Calculated properties

Calculations on rhombohedral CrTlS2 (space group R3m) with r²SCAN yield a mass per unit volume of 6.42 g/cm3, a decomposition energy ΔE_d (compound minus competing phases) of 10 meV/atom and an E_coh of 3.71 eV per atom.

With r²SCAN, we obtain for MgPd2H (space group P6222) a heat of formation of -0.44 eV per atom.

With r²SCAN, we obtain for orthorhombic Sn2Mg3Li2 (space group Ibam) a heat of formation of -0.32 eV per atom.

With r²SCAN, we obtain for NbCuAlH (space group P4/nmm) an atomic volume of 11.5 Å^3/atom.

With HSE06 with spin-orbit coupling, we obtain for α-copper(I) gallium oxide a HSE06 spin-splitting energy ΔE at the VBM of 0.000 meV, a HSE06 valence-band-edge Rashba constant of 0.00 eV Å, a CB-edge spin splitting Δ_c from HSE06 of 0.000 meV, a HSE06 Rashba coefficient α_R at the CBM of 0.00 eV Å and a valley splitting energy at the top of the valence band with the HSE06 hybrid functional of 0.000 meV.

With r²SCAN+rVV10, we obtain for tetragonal Mn4NaAsSe3 (space group P4mm) a maximum local magnetic moment of 3.99 μB, a magnetization of 0.00 T and an energy advantage of parallel spin alignment over the best alternative arrangement of -435 meV per magnetic atom.

Calculations on hexagonal Nb2BaCsSe6 (space group P-6m2) with r²SCAN+rVV10 yield a heat of formation of -1.36 eV per atom.

Calculations on Ba3FeO4 (space group R-3c) with r²SCAN+U yield a mass per unit volume of 5.86 g/cm3 and a decomposition energy ΔE_d (compound minus competing phases) of -23 meV/atom.

Calculations on rhombohedral Cs2PbFeC6N6 (space group R-3) (treated as non-magnetic) with r²SCAN+rVV10 yield a calculated E_g of 3.83 eV.

With r²SCAN, we obtain for orthorhombic TiNaCsO3 (space group Cmcm) a calculated minimum direct band gap of 4.00 eV.

With r²SCAN+U, we obtain for tetragonal CrNaRb2F5 (space group P4/mmm) a heat of formation of -2.88 eV per atom.

With r²SCAN+rVV10, we obtain for Li8Mn2ON4 (space group I4/m) a mass per unit volume of 3.02 g/cm3, a decomposition energy ΔE_d (compound minus competing phases) of 35 meV/atom and an E_coh of 3.70 eV per atom.

With r²SCAN, we obtain for C15 Mo2Hf a heat of formation of -0.17 eV per atom. In the lab, it shows a formation enthalpy of -19.2 kJ/mol (powder, high-temperature direct synthesis calorimetry).

With r²SCAN+rVV10, we obtain for tetragonal dibarium ferrite (space group I-42m) an atomic volume of 14.6 Å^3/atom.

With r²SCAN, we obtain for trigonal CrCoAgS3 (space group P3m1) an atomic volume of 18.2 Å^3/atom.

With r²SCAN+U, we obtain for EuZn2P2 (space group P-3m1) a ΔE(2+ → 3+) of 1.30 eV per ion and a divalent-to-trivalent volume collapse of 5.5 %.